MACE-MPA-0 (machine-learned potential) run on NaCd2Ga in F-43m finished: volume = 22.6 Å³ per atom
SevenNet-l3i5 (machine-learned potential) run on antimony arsenide in C2/m, monoclinic finished: volume = 27.7 Å³ per atom [lab value: SbAs (R-3m): volume = 25.35 Å³/atom (diffraction)]
LDA run on indium monoselenide in R3m, rhombohedral finished: volume = 28.2 Å³ per atom
revPBE run on GaAlSb2 in P-4m2, tetragonal finished: volume = 31.1 Å³ per atom
r²SCAN run on HfTi2CN2 in Imm2, orthorhombic finished: volume = 10.5 Å³ per atom
MACE-MPA-0 (machine-learned potential) run on Ti2CO6 in C222 finished: volume = 15.2 Å³ per atom
PBEsol run on Ga6In2P6SbAs in P1, triclinic finished: volume = 22.6 Å³ per atom
MACE-MPA-0 (machine-learned potential) run on ilmenite-type MgSnO3 in R-3 finished: volume = 11.7 Å³ per atom
r²SCAN run on GeSi3 in Cm, monoclinic finished: volume = 21.5 Å³ per atom
PBEsol run on PbCsBrCl2 perovskite in P4/mmm, tetragonal finished: volume = 37.1 Å³ per atom
r²SCAN run on AgCaAs in P-62m, hexagonal finished: volume = 21.4 Å³ per atom [lab value: volume = 21.32 Å³/atom (diffraction)]
PBEsol run on dimolybdenum nitride in R-3m, rhombohedral finished: volume = 11.8 Å³ per atom [lab value: Mo2N (I41/amd): volume = 11.76 Å³/atom (diffraction)]
PET-MAD-S 1.6+D3(BJ) (machine-learned potential) run on GaTlGe2Te2 in R3m, rhombohedral finished: volume = 29.6 Å³ per atom
PBE run on Al4In4As3PSb4 in R3m, rhombohedral finished: volume = 29.5 Å³ per atom
PBE+D3(BJ) run on WNb3S5Te3 in Cm, monoclinic finished: volume = 20.9 Å³ per atom
PBEsol run on Ti2SO in Imm2 finished: volume = 12.1 Å³ per atom
MACE-MPA-0+D3(BJ) (machine-learned potential) run on Ti2ZrPb3O9 in Pm, monoclinic finished: volume = 13.6 Å³ per atom
MACE-MPA-0 (machine-learned potential) run on AgCuI2 in P-4m2, tetragonal finished: volume = 32.1 Å³ per atom
PBEsol run on Nb2WMo2 in C2/m finished: volume = 16.2 Å³ per atom
r²SCAN run on InAl5Y2 in I4/mmm, tetragonal finished: volume = 20.0 Å³ per atom
PBEsol run on PdCoFe2 in P4/mmm, tetragonal finished: volume = 12.1 Å³ per atom
SevenNet-0 (machine-learned potential) run on FeMnNaAs2 in Cmme, orthorhombic finished: volume = 18.2 Å³ per atom
LDA run on VLi6Br4Cl4 in I4/mmm, tetragonal finished: volume = 18.2 Å³ per atom
PBE+D3(BJ) run on BeBrCl in Ima2, orthorhombic finished: volume = 24.4 Å³ per atom